Calculations on Fe3 Ni5 (R-3m) with PET-OMat-S (machine-learned potential) yield a volume of 11 Å³/atom. With r2SCAN, we obtain for MgSc2SiO6 (R-3) a volume of 10 Å³/atom. Calculations on Al1 B1 Cu2 S4 (Aem2) with r2SCAN yield a volume of 16 Å³/atom. Measurements on Bi4Ti3O12 (Fmmm) at ambient pressure find a volume of 12.97 Å³/atom (diffraction). Calculations on Bi4Ti3O12 (I4/mmm) (at 2.5 GPa) with r2SCAN yield a volume of 12 Å³/atom. Calculations on Mn6Ga2C (Fm-3m) with optPBE-vdW yield a volume of 12 Å³/atom. Calculations on Cl1 Gd1 La2 O4 (P4/mmm) with SOGGA yield a volume of 18 Å³/atom. As measured, unstrained Ba3V2O8 (R-3m) has a volume of 15.88 Å³/atom (diffraction). Calculations on palmierite-type Ba3V2O8 (+1% uniaxial strain along [1-100]) with PBEsol yield a volume of 16 Å³/atom. Calculations on ordered Sc2P0.5As0.5Bi (Cmmm) (P2/m order with 62% unlike pairs) with r2SCAN yield a volume of 24 Å³/atom.